AuGaTe2 (P1), -0.5% biaxial strain in the (001) plane by PET-OMat-S+D3(BJ) (machine-learned potential) => volume per atom 27.9 Å³/atom
PoSe₂ (#12) by SG4 (remark: doubtful: it includes the strain energy of another functional's geometry) => E_f -0.03 eV per atom
MoTaCN (#25) by PBEsol => volume per atom 10.4 Å³/atom
Bi₂As₂STe₅ (#160), keeping the Bi₂Sb₂STe₅ lattice by HSE06 => calculated band gap 0.61 eV
magnesium copper gallium telluride (Mg₂CuGaTe₄) (#121) by PBEsol => volume per atom 30.0 Å³/atom
hafnium zirconium molybdenum nitride (HfZrMoN₃) (#187) by r2SCAN => volume per atom 11.2 Å³/atom
ZrPtNiZn (Imm2) by PET-OMat-S (machine-learned potential) => volume per atom 15.7 Å³/atom
wurtzite AlSb, biaxially strained by +0.75% in the (0001) plane by DD-r2SCANH => calculated Eg (direct) 1.611 eV [experiment: unstrained AlSb (phase not stated): smallest direct gap = 2.3 eV (0 K, at zone centre)]
intermetallic LiVOsSn (#216) by r2SCAN => electron effective mass 0.70 mₑ
NaGeH (#11), keeping the NaSnH lattice by r2SCAN (remark: doubtful; without LO-TO splitting) => highest optical phonon frequency at Γ 1641 cm⁻¹
intermetallic Co₄Ir₂Ni₃ (#12) by r2SCAN => density 12.57 g/cm3, avg. NN distance rNN 2.519 Å, lattice parameter a 4.405 Å, unit-cell parameter b 7.639 Å, c lattice constant 6.252 Å, lattice angle β of the conventional cell 90.52 deg
magnesium cadmium zinc oxide (MgCdZnO₃) (#156), uniaxial strain ∥ [11̄00]: -0.75% by MACE-MPA-0 (machine-learned potential) => volume per atom 13.7 Å³/atom
Ti₃GeTe₈ (#3) by MACE-MPA-0 (machine-learned potential) => E_f -0.45 eV per atom
silver aluminum oxide (AgAlO₂) (#122) by r2SCAN (remark: without LO-TO splitting) => highest optical phonon frequency at Γ 824 cm⁻¹ [experiment: AgAlO2 (3-layer polytype, R-3m): highest zone-centre phonon = 711 cm⁻¹ (powder, Raman)]
HfPd2Ag (P4/mmm) by PBEsol (remark: without LO-TO splitting) => highest optical phonon frequency at Γ 190 cm⁻¹
TiV2Cu (F-43m) by vdW-DF-cx => density of states within about 0.2 eV of the Fermi energy 1.106 states/eV per atom, mean magnitude of the group velocity on the Fermi surface 2.358 10⁵ m/s
SnGe₂O₆ (#46), keeping the SnSi₂O₆ lattice by LDA => calculated band gap 2.43 eV
LaKSi₂O₆ (#225) by r2SCAN => electron effective mass 0.33 mₑ
magnesium cadmium sulfide (Mg₂Cd₃S₅) (#166) by PBEsol => calculated band gap 0.72 eV
barium strontium carbide (Ba₃SrC₈) (#5) by PET-OMat-S (machine-learned potential) => E_f -0.01 eV per atom
AgLiTeBr₆ (#146) by r2SCAN+rVV10 => mixing enthalpy with respect to R3̄ Ag₂TeBr₆ and R3̄ Li₂TeBr₆ 3.446 meV/atom
NiAs-type ScTe (#194), uniaxial strain ∥ [11̄00]: -2% by LDA => volume per atom 23.8 Å³/atom
Ac₄N₂Te₃ (#12) by PBEsol => average Te-site bond length (first coordination sphere) 3.473 Å
potassium thallium tantalum selenide (KTl₂TaSe₄) (#121) by N12 => elastic stiffness coefficient c33 27.88 GPa, elastic stiffness coefficient c44 3.72 GPa, Hill-averaged Poisson ratio 0.323
SnCaSSe (#25) by PBEsol => bulk elastic modulus 50 GPa
rhodium nickel antimonide (RhNiSb) (#129) by AM05 => density of states within about 0.2 eV of the Fermi energy 0.163 states/eV per atom
intermetallic LaAgZnGa₂ (#119) by HSEsol => calculated band gap 0.00 eV
BiSn₂SbS₅ (#160) by SOGGA => density of states within about 0.2 eV of the Fermi energy 0.115 states/eV per atom
CrTi2SiC4 (P3m1) by TM => volume per atom 11.8 Å³/atom
intermetallic NiSn₂ (#140) by HSE06 => volume per atom 18.6 Å³/atom
GeSi₁₁C₂ (#160) by SevenNet-0 (machine-learned potential) (remark: without LO-TO splitting) => highest optical phonon frequency at Γ 674 cm⁻¹
copper indium gallium oxide (Cu₂InGaO₄) (#10) by BLYP (remark: doubtful: it includes the strain energy of another functional's geometry) => E_f -1.22 eV per atom